## AgNCO [P2₁/m]
DFT-HSE06 results
calculated maximum gap around the Fermi energy: 4.445 eV
calculated ε(lowest unoccupied) − ε(highest occupied): 4.445 eV

## alpha-Si3N4 [P31c], Se substituting for Si (site 1 of 2), 1 in 12
DFT-r2SCAN results
calculated maximum gap around the Fermi energy: 2.834 eV
calculated ε(lowest unoccupied) − ε(highest occupied): 2.834 eV
measured: undoped Si3N4 (P31c): optical gap = 5.6 eV (powder, diffuse reflectance edge)

## ordered Zr₀.₅Ti₀.₅O₂ [I4₁md], neutral missing zirconium atom, periodic cell with 36 atoms
DD-r²SCANH results
calculated maximum gap around the Fermi energy: 2.111 eV
calculated ε(lowest unoccupied) − ε(highest occupied): 0.000 eV
total spin moment per cell: 4 μB
maximum site-projected spin moment: 1.067 μB
measured: undoped Zr0.5Ti0.5O2 (alloy, Pbcn): band gap = 3.65 eV (diffuse reflectance at room temperature)

## CuInHfSe4 [Imma]
DFT-HSE06 results
calculated maximum gap around the Fermi energy: 0.917 eV
calculated ε(lowest unoccupied) − ε(highest occupied): 0.917 eV

## In3Al5N8 [Cm], Sc substituting for In (site 3 of 3), 1 in 9
DFT-PBEsol results
calculated maximum gap around the Fermi energy: 1.893 eV
calculated ε(lowest unoccupied) − ε(highest occupied): 1.893 eV

## Mg₂CdZn₃O₆ [Pm], neutral cadmium self-interstitial, periodic cell with 24 atoms
r²SCAN+D3(BJ)-ATM results
remark: doubtful
calculated maximum gap around the Fermi energy: 0.708 eV

## Rb₅AgO₂Te [P4/mmm], cadmium-for-silver substitution, 1 in every 4 substituted
DFT-HSE06 results
calculated maximum gap around the Fermi energy: 1.681 eV
total spin moment per cell: 1 μB
maximum site-projected spin moment: 0.056 μB

## half-Heusler ScNiBi [F-43m], Sb substituting for Bi, 1 in 8
HSEsol results
calculated maximum gap around the Fermi energy: 0.294 eV
calculated ε(lowest unoccupied) − ε(highest occupied): 0.294 eV